{"compound": "silver tetrathiophosphate", "space_group": "Pmn2₁", "system": "(100)-plane biaxial strain: +0.5%", "experiment": "unstrained Ag3PS4 (Pmn21): optical gap 2.43 eV (at room temperature, by diffuse reflectance)", "method": "HISS", "theoretical minimum vertical band gap [eV]": 2.780}
{"compound": "Cu₂MgGeTe₄", "space_group": "I-42m", "method": "HSE06", "theoretical minimum vertical band gap [eV]": 1.011, "harmonic average of the effective mass of holes over crystal directions [m_e]": 0.218}
{"compound": "In5AlP4As2", "space_group": "P3m1", "system": "+1.6% biaxial strain in the (0001) plane", "method": "GW (G0W0 from HSE06)", "theoretical minimum vertical band gap [eV]": 1.343}
{"compound": "AuAgBr₂Cl₂", "space_group": "P-1", "system": "(001)-plane biaxial strain: -3%", "method": "rev-vdW-DF2", "theoretical minimum vertical band gap [eV]": 0.355}
{"compound": "MgZn3S3Se", "space_group": "R3m", "system": "on the lattice of CdZn3S3Se", "method": "HSE06", "theoretical minimum vertical band gap [eV]": 3.106}
{"compound": "InAlN₂", "space_group": "P-4m2", "system": "+1% [100] uniaxial strain", "experiment": "Al0.5In0.5N (alloy, wurtzite, P63mc): optical gap 2.56 eV (film, sputtered on sapphire, degenerate n-type 10^20-10^21 cm-3, Burstein-Moss shifted)", "method": "PBEsol", "theoretical minimum vertical band gap [eV]": 1.073}
{"compound": "C₂HgN₂", "space_group": "I-42d", "system": "2 GPa", "method": "HSE06+D3(BJ)", "theoretical minimum vertical band gap [eV]": 6.181}
{"compound": "calcium magnesium nitride", "space_group": "P-3m1", "experiment": "band gap 3.25 eV (powder, optical reflectance)", "method": "BLYP", "theoretical minimum vertical band gap [eV]": 2.178}
{"compound": "InGa2N3", "space_group": "P3m1", "system": "-1.2% biaxial strain in the (0001) plane", "method": "HSE06", "theoretical minimum vertical band gap [eV]": 1.575}
{"compound": "InGa2P3", "space_group": "C2/m", "method": "r2SCAN", "theoretical minimum vertical band gap [eV]": 1.101}
{"compound": "CuLiS", "space_group": "F-43m", "method": "HSE06", "theoretical minimum vertical band gap [eV]": 2.276}
{"compound": "Nb₂HfO₇", "space_group": "Pa-3", "system": "in the unit cell of HfV₂O₇", "method": "HISS", "theoretical minimum vertical band gap [eV]": 6.353}
{"compound": "Mg2OS", "space_group": "Pmmn", "method": "AK13", "theoretical minimum vertical band gap [eV]": 4.947}
{"compound": "BeCaBaSb₂", "space_group": "Cmc2₁", "method": "HSE06", "theoretical minimum vertical band gap [eV]": 0.844}
{"compound": "BaSWO₆", "space_group": "P3", "method": "HSE06", "theoretical minimum vertical band gap [eV]": 4.710}
{"compound": "V₂LuLaO₈", "space_group": "I-4m2", "method": "HSE06", "theoretical minimum vertical band gap [eV]": 4.640}
{"compound": "Li₅NBr₂", "space_group": "Immm", "system": "4 GPa", "method": "HISS", "theoretical minimum vertical band gap [eV]": 4.148}
{"compound": "Ge₄SSeTe₂", "space_group": "R3m", "system": "6 GPa", "method": "HSE06", "theoretical minimum vertical band gap [eV]": 0.470}
{"compound": "strontium titanium oxide", "space_group": "P2₁/m", "system": "+1.5% [001] uniaxial strain", "experiment": "unstrained SrTiO3 (cubic perovskite, Pm-3m): smallest direct gap 3.77 eV (single crystal, 300 K, spectroscopic ellipsometry)", "method": "HSE06", "theoretical minimum vertical band gap [eV]": 5.908}
{"compound": "GaFe₂Ta", "space_group": "Fm-3m", "method": "HSE06", "theoretical minimum vertical band gap [eV]": 1.797}
{"compound": "RhBiI₆", "space_group": "C2", "system": "-0.75% [100] uniaxial strain", "method": "r²SCAN+rVV10", "theoretical minimum vertical band gap [eV]": 1.422}
{"compound": "ScLiTe₂", "space_group": "P3m1", "method": "DD-r²SCANH", "theoretical minimum vertical band gap [eV]": 2.158}
{"compound": "SiSH₂", "space_group": "Cm", "method": "HSE06", "theoretical minimum vertical band gap [eV]": 3.239}
{"compound": "NaBTiO4", "space_group": "I-4", "method": "HSE06", "theoretical minimum vertical band gap [eV]": 6.032}